First-principles data

## KInCl4 in I-4
HSE06 hybrid DFT results
remark: doubtful: it relaxed to a cell whose proportions differ from the given one's by over 8%
calculated bandgap: 5.35 eV

## CdHg3ZnS5 in R3m, at 1.5 GPa
r2SCAN+D3(BJ) results
volume per atom: 23.6 Å3/atom

## Td-WSe₂
r2SCAN+D3(BJ)-ATM results
volume per atom: 21.5 Å3/atom
lab value: WSe2 (P63/mmc): volume = 20.15 Å³/atom (diffraction)

## chalcopyrite ZnSnAs2 in I-42d
HSE12s results
volume per atom: 25.3 Å3/atom
lab value: volume = 25.04 Å³/atom (diffraction)